DFT results

- trigonal Al3InN2P2 (P3m1): RPA@r²SCAN ΔEf -0.55 eV/atom
- HfN (P63/mmc), started as P63/mmc: revTPSS ΔEf -1.84 eV/atom [experiment: HfN (Fm-3m): formation enthalpy = -368.84 kJ/mol (298 K)]
- monoclinic AsLa4Te2Ti (P2/m): DFT (LDA) (remark: doubtful: it includes the strain energy of another functional's geometry) ΔEf -0.85 eV/atom
- Sr4CaS5 (I4/mmm): DFT (LDA) ΔEf -2.32 eV/atom
- orthorhombic AuCsSe2Zn (Cmme): DFT (r2SCAN) ΔEf -0.89 eV/atom
- NbIrSi (Pnma): optB88-vdW (remark: doubtful: it includes the strain energy of another functional's geometry) ΔEf -0.76 eV/atom
- orthorhombic CGeLaZn2 (Cmcm): DFT (r2SCAN) ΔEf -0.18 eV/atom
- tetragonal Si2Sr: DFT (PBEsol) ΔEf -0.43 eV/atom [experiment: formation enthalpy = -120.9 kJ/mol (298 K, Knudsen effusion mass spectrometry and weight loss)]
- orthorhombic Ga2HfMg2Rh2Zr (Fmm2): WC (remark: doubtful: it includes the strain energy of another functional's geometry) ΔEf -0.52 eV/atom
- cubic Co2FePb (Fm-3m): SCAN (remark: doubtful: it includes the strain energy of another functional's geometry) ΔEf 0.23 eV/atom
- trigonal Ge2Ni3Si (P3m1): DFT (r2SCAN) (remark: doubtful: it includes the strain energy of another functional's geometry) ΔEf -0.11 eV/atom
- Sc3IrZn2 (I4/mmm), I4/mmm order with 56% unlike pairs: DFT (r2SCAN) ΔEf -0.69 eV/atom
- monoclinic Pb2Se6Te (C2/m): r²SCAN+rVV10 ΔEf -0.16 eV/atom
- cubic NbO6Pb2Sc (Fm-3m): hybrid DFT (HSE06) ΔEf -2.37 eV/atom
- tetragonal Au2SbSn (P4/mmm): RPA@r²SCAN ΔEf -0.02 eV/atom
- monoclinic Mg3Si2Y2 (C2/m): DFT (LDA) (remark: doubtful: it includes the strain energy of another functional's geometry) ΔEf -0.49 eV/atom
- monoclinic PtS3SeW (Pm): rev-vdW-DF2 ΔEf -0.41 eV/atom
- Sr4Ir4Ga2PbGe (I4mm): PET-OMAD-S (machine-learned potential) ΔEf -0.44 eV/atom
- tetragonal CuO6Sn2Zn3 (P4mm): DFT (LDA) ΔEf -1.32 eV/atom
- orthorhombic Ge2SeSn2Te3 (Cmmm): DFT (r2SCAN) ΔEf -0.14 eV/atom
- KScSSe (R3m): MACE-MPA-0 (machine-learned potential) ΔEf -1.69 eV/atom
- monoclinic La4MoSbSe2 (P2/m): DFT (PBEsol) ΔEf -0.93 eV/atom
- monoclinic Pt3Se8W (C2/m): SevenNet-l3i5 (machine-learned potential) (remark: doubtful: it includes the strain energy of another functional's geometry) ΔEf -0.32 eV/atom
- CoPtNi3Al5 (I4/mmm): DFT (PBEsol) ΔEf -0.71 eV/atom